First-principles data

According to PBE, NiCu5(010) [C2/m, No. 12] (11.3 Å film) has an electronic density of states near the Fermi level (within about 0.2 eV) of 0.413 states/eV per atom.
At the PBEsol level, a neutral vacancy on the Zn sublattice (site 2 of 5) in MgZn5O6 [P3m1, No. 156] (36-atom cell) shows an average outward movement of the atoms coordinating the defect site of 0.315 Å and a greatest distance moved by any host atom of 0.492 Å.
According to HSE06, a (111) slab of dibarium silicide (Ba2Si) [Fm-3m, No. 225] (13.9 Å film) has an electron affinity of 1.6 eV.
At the PBE level, Mg2SnSiN4(100) [I-4, No. 82] (7.1 Å film) shows a nearest-neighbor distance averaged over all atoms of 1.864 Å, a distance between the top and bottom atomic planes of the slab of 6.433 Å and a shortest interatomic distance d_min of 1.718 Å.
At the PBEsol level, Na2TaNbO6 [P4/m, No. 83] shows a compression modulus of 140 GPa.
According to LDA, Ga7AsSb6 [R3m, No. 160] (remark: doubtful: it includes the strain energy of another functional's geometry) has an E_f of -0.2 eV/atom.
According to MACE-MPA-0 (machine-learned potential), Ta3Nb3As2P4 [Cm, No. 8] has a polycrystalline transverse sound velocity of 3.538 km/s and a Debye temperature from elastic wave velocities of 463.2 K.
According to PBE+D3(BJ), N at the O position (3-fold site) in Au2ZnSiO4 [P-3m1, No. 164] (25% N) (remark: doubtful) has an electronic density of states near the Fermi level (within about 0.4 eV) of 0.391 states/eV per atom.
According to vdW-DF-cx, the (10-10) surface of VMoC2 [R-3m] (4.3 Å film) has an electronic density of states near the Fermi level (within about 0.2 eV) of 0.544 states/eV per atom.
According to PBEsol, TiBi2AlO6(11-20) [R-3, No. 148] (5.5 Å film) has an electron affinity of 3.5 eV.
At the revPBE+D3(BJ) level, Al4P2AsSb(11-20) [R3m, No. 160] (10.0 Å film) (remark: doubtful: it includes the strain energy of another functional's geometry) shows a specific surface energy of 1.0 J m-2.
At the r²SCAN level, the (10-10) surface of PdNi2 [P-3m1] (6.9 Å film) shows a work function of 4.7 eV.
According to PBEsol, WHf3O8 [C222, No. 21] has a mass density of 8.727 g/cc, a nearest-neighbor distance averaged over all atoms of 2.032 Å, an a-axis lattice constant of 5.635 Å, a b-axis length of 10.16 Å, a cell parameter along the c axis of 5.632 Å and an average nearest-neighbor distance around Hf (CN = 6) of 2.072 Å.
At the PBEsol level, GeSi3(010) [Imm2, No. 44] (12.8 Å film, hydrogen-capped) shows an E_vac − E_VBM of 4.4 eV.
At the PBEsol level, Hf3ZrO8 [I-42m] shows a volume per atom of 11 Å^3/atom.
At the PBEsol level, a (100) slab of lutetium nickel borocarbide (LuNi2B2C) [I4/mmm, No. 139] (6.9 Å film) shows a specific surface energy of 2.6 J m-2.
At the LDA level, Zr2N [P4_2/mnm, No. 136] shows an electronic density of states near the Fermi level (within about 0.2 eV) of 0.531 states/eV per atom.
At the PET-OMat-S (machine-learned potential) level, Sc2Co2SnSi [Fmm2, No. 42] (remark: doubtful: the cell and its end members may not have kept one structure) shows an energy of mixing ΔE_mix (reference states: ScCoSn and ScCoSi, both in space group Fmmm) of 42.21 meV atom⁻¹.
At the PET-OMat-S (machine-learned potential) level, PtSn4 [Ccce, No. 68] shows a volume per atom of 25 Å^3/atom. In the lab, it shows a volume of 23.39 Å³/atom (diffraction).
At the PBE level, Co3Pd(100) [Imm2, No. 44] (7.7 Å film) shows a net magnetization of 1.5 μB per atom.
According to r²SCAN+D3(BJ), chalcopyrite copper gallium selenide(110) [I-42d, No. 122] (8.0 Å film) has a specific surface energy of 0.6 J m-2.
At the MACE-MPA-0 (machine-learned potential) level, a neutral Ti vacancy (site 1 of 2) in Ti2W3CN4 [P3m1] (40-atom cell, from the pure elements) shows a formation energy of 2.4 eV.
At the PBE level, Se at the P position in LaRu2P2 [I4/mmm, No. 139] (1 in 10) shows an electronic density of states near the Fermi level (within about 0.4 eV) of 0.516 states/eV per atom.
At the SevenNet-l3i5+D3(BJ) (machine-learned potential) level, a sheet of In3GaSe3S [Cm] (2 layers) shows an energy of cleavage of 0.3 J m-2.
According to PBE, SnGeSiN4(010) [P2_1/m, No. 11] (6.3 Å film) has a calculated minimum direct band gap of 0.647 eV.
At the MACE-MPA-0+D3(BJ) (machine-learned potential) level, Li2TaNbO6 [R-3] shows a compression modulus of 147 GPa.
At the PBE+D3(BJ) level, Zn at the Ga position (site 3 of 4) in Ga4Se3S [P3m1, No. 156] (under -2.4% of biaxial strain in the (0001) plane, 1 in 16) shows an a-axis lattice constant of 3.639 Å, a cell parameter along the c axis of 15.62 Å, an average nearest-neighbor distance at the 4-coordinate dopant site of 2.411 Å and a per-atom volume change ΔV/V0 of -2.543 %.
At the AM05 level, a (001) slab of bismuth selenide chloride (BiSeCl) [Pnma, No. 62] (11.2 Å film) (remark: doubtful: it includes the strain energy of another functional's geometry) shows a specific surface energy of 0.1 J m-2.
According to PBEsol+D3(BJ), Ca8Bi4SO [Cmmm, No. 65] has an E_f of -1.6 eV/atom.
According to PBE, pyrite-type palladium diselenide(001) (9.4 Å film) has an electronic density of states near the Fermi level (within about 0.2 eV) of 0.417 states/eV per atom.
At the HSE06 level, yttrium trifluoride (YF3) [Pm-3m, No. 221] shows a calculated Eg of 9.3 eV.
At the PBE0@PBE level, B2 caesium iodide(110) (9.6 Å film) shows an electron affinity of 0.9 eV. Experimentally, CsI (Pm-3m) has an electron affinity of 0.1 eV.